First-principles data

At the PBEsol level, Sn (Fm-3m) (remark: doubtful) shows a ρ_calc of 7.409 g/cm3. When Sn (β (white), I41/amd) is measured, the density is 7290 kg/m³ (293 K).

At the PBE level, Pd2FeNiO4 (C2/m) shows a ρ_calc of 7.492 g/cm3, a mean distance to the closest neighbouring atom of 1.948 Å, a unit-cell edge length a of 12.17 Å, a cell parameter along the b axis of 2.837 Å, a c-axis lattice parameter of 5.081 Å and a conventional-cell β of 98.55 degrees.

According to PBEsol, rock salt LaS (Fm-3m) has a ρ_calc of 5.809 g/cm3, a mean distance to the closest neighbouring atom of 2.902 Å, a unit-cell edge length a of 5.804 Å and a ⟨dNN⟩ (S site, 6-fold coordination) of 2.902 Å. In experiments on it, the density is 5.75 g/cm³ (293 K) and a = 5.854 Å.

According to PBE, ordered Sn0.5Ge2.5N4 (F-43m) (+1.6% uniaxial deformation along [001]) has a ρ_calc of 6.465 g/cm3, a mean distance to the closest neighbouring atom of 1.987 Å, a distance from tin to the closest atom in its first coordination shell of 2.043 Å, a largest Sn–ligand distance in the first coordination shell of 2.043 Å and an average strain perpendicular to the loading direction of -0.509 %.